Calculated properties

PBEsol predicts that SrAl₂HfO₆ (P4/mmm, tetragonal) has a volume of 9.9 Å³/atom.

AM05 gives yttrium orthoaluminate (R3̄, rhombohedral) a volume of 11.3 Å³/atom. Experimentally, YAlO3 (P63/mmc) has a volume of 12.34 Å³/atom (diffraction).

r2SCAN gives cuprite cuprous oxide a volume of 12.8 Å³/atom. Measurements on it find a volume of 12.96 Å³/atom (diffraction).

EAM (force field) predicts that beta-tantalum (P4₂/mnm, tetragonal) (-0.5% (001) biaxial strain) has a volume of 18.1 Å³/atom. In the lab, unstrained Ta (P-421m) shows a volume of 18.44 Å³/atom (295 K, diffraction).

r2SCAN gives BaSr₂Hf₃O₉ (P3̄m1, trigonal) a volume of 14.2 Å³/atom.

PET-OMAD-S (machine-learned potential) gives Sn2Si3Ge5 (Cm) (-1.2% biaxial strain in the (100) plane) a volume of 23.5 Å³/atom.

MACE-MPA-0 (machine-learned potential) predicts that NiW2 (Fm-3m) has a volume of 15.8 Å³/atom.

PET-MAD-S 1.6 (machine-learned potential) predicts that KGeBiBr₂ (P6̄m2, hexagonal) (at 1.5 GPa) has a volume of 35.4 Å³/atom.